compound; symmetry; case; functional; remark; result; experiment
ZrIr₂Si; Cmcm, no. 63; -; vdW-DF-cx; -; D(E) averaged from about 0.4 eV below to about 0.4 eV above E_F 0.568 states/eV per atom; -
Mo₂RhCu₅; Amm2, no. 38; -; PBEsol; -; ΔH_f 0.25 eV atom⁻¹; -
Ti₂MgZnGa₂; P6̄m2, no. 187; 1 + 1 superlattice; PET-MAD-S 1.6 (machine-learned potential); -; V/N 16.1 Å³ per atom; -
cubic antiperovskite Ca₃GeO; Pm3̄m, no. 221; -; HSE06; -; "lattice constant a 4.717 angstrom; density 3.305 g/cm^3; average nearest-neighbor distance 2.554 angstrom; average distance between Ge and its 12 nearest neighbours 3.335 angstrom"; a = 4.728 Å (diffraction)
Na₂Sr₂ZnHgBi₂; P4̄m2, no. 115; 3 + 3 superlattice; PET-MAD-S 1.6 (machine-learned potential); -; ΔH_f -0.58 eV atom⁻¹; -
TaIrP; Pnma, no. 62; -; PBEsol; -; D(E) averaged from about 0.4 eV below to about 0.4 eV above E_F 0.641 states/eV per atom; -
TaTiRu₂; Pmma, no. 51; 1 + 1 superlattice; PBEsol; -; D(E) averaged from about 0.4 eV below to about 0.4 eV above E_F 0.712 states/eV per atom; -
IrGe; P6₃/mmc, no. 194; -; WC; -; ΔH_f -0.28 eV atom⁻¹; IrGe (Pnma): formation enthalpy -66.21 kJ/mol (direct synthesis calorimetry)
NaCl-type SrO; -; -; PBEsol; -; conduction-band effective mass 0.50 m_e; electron mass 0.77 m_e (polaron, Hall mobility)
SrAsH; R3m, no. 160; -; r2SCAN; -; "lattice constant a 4.766 angstrom; c 10.25 angstrom; density 4.040 g/cm^3; average nearest-neighbor distance 1.947 angstrom; average distance between Sr and its 3 nearest neighbours 2.757 angstrom"; -
Ti₂Pd₃Pt₃; R3̄m, no. 166; 2 + 2 superlattice; MS-B86bl; doubtful: the average over energy may be far from the value at the Fermi level itself, and can even change the other way; D(E) averaged from about 0.4 eV below to about 0.4 eV above E_F 0.575 states/eV per atom; -
Hg₂SnGeAs₂P₂; C2, no. 5; 1 + 1 superlattice; TPSS; doubtful: it includes the strain energy of another functional's geometry; ΔH_f 0.05 eV atom⁻¹; -